First-principles data

Task: estimate the PBEsol result for NbTaMoC3 (No. 107).
Answer: lowest ω_opt(Γ) (< 0 if imaginary) 134.8 cm⁻¹

In the lab, GaAs (F-43m) shows a Poisson's ratio of 0.25, a microindentation hardness of 721 kgf/mm² (zinc blende, 20 g load, PMT-3 microhardness tester), a longitudinal speed of sound of 5.24 km/s, a transverse speed of sound of 3.35 km/s (single crystal, 300 K, piezoelectrically active shear mode) and a Debye temperature of 348 K (zinc blende, from elastic constants).
Q: What does PBEsol give for zinc-blende GaAs (F-43m)?
A: The Voigt-Reuss-Hill Poisson ratio ν_VRH is 0.245, the empirically predicted hardness HV is 6.487 GPa, the longitudinal sound speed in the polycrystalline material is 4.903 km s⁻¹, the transverse acoustic velocity vT in polycrystalline form is 2.850 km s⁻¹ and the θD from the mean sound velocity is 332.5 K.

Q: What does LDA give for potassium tetrabromopalladate (No. 123) (uniaxial strain ∥ [001]: +1%)?
A: The electron effective mass is 0.63 m0.

Task: estimate the PBEsol result for ordered RuGe0.25Si0.75 (No. 146).
Answer: calculated minimum vertical band gap 0.286 eV

When MoB2 (P6/mmm) at ambient pressure is measured, the volume is 8.36 Å³/atom (diffraction).
Q: What does PET-MAD-S 1.6 (machine-learned potential) give for AlB2-type molybdenum diboride (at 8 GPa)?
A: The V/N is 8.5 Å^3/atom.

Task: estimate the PET-MAD-S 1.6 (machine-learned potential) result for LaKO2 (No. 166).
Answer: lattice thermal conductivity at 300 K, averaged over x, y and z 4.800 W/(m·K), phonon thermal conductivity κph in the plane normal to c at 300 K 6.019 W/(m·K), lattice thermal conductivity κL along c at 300 K 2.362 W/(m·K) and directionally averaged lattice thermal conductivity at 300 K without isotope scattering 4.815 W/(m·K)

Q: What does PBE+D4 give for MgLi2O2 (P-3m1)?
A: The directionally averaged hole effective mass (harmonic mean) is 1.248 m0, the arithmetic mean of the Voigt and Reuss shear moduli is 85.48 GPa, the Young's modulus (Voigt–Reuss–Hill average) is 203.9 GPa, the C11 is 235.5 GPa and the C12 is 64.21 GPa.

Task: estimate the PBEsol result for B2 AlIr (No. 221) (at 8 GPa).
Answer: EPC constant λ 0.094 and electronic mean free path ℓ at 300 K 125.4 nm

Q: What does r²SCAN give for alpha-beryllium sulphate?
A: The B0 is 36 GPa.

Measurements on Li (phase not stated) find a longitudinal speed of sound of 6030 m/s (83 K).
Task: estimate the PBEsol result for hcp Li (P63/mmc).
Answer: C13 6.00 GPa, C33 30.13 GPa, C44 4.86 GPa and longitudinal sound speed in the polycrystalline material 5.866 km s⁻¹

Task: estimate the PBE result for MoSiAs (No. 129) (lattice fixed to that of TaSiAs).
Answer: average DOS within approximately ±0.2 eV of the Fermi level 0.638 states/eV per atom

Task: estimate the PBEsol+SOC result for VWC2 (No. 164).
Answer: average DOS within approximately ±0.2 eV of the Fermi level 0.647 states/eV per atom and mean Fermi speed 3.317 10⁵ m/s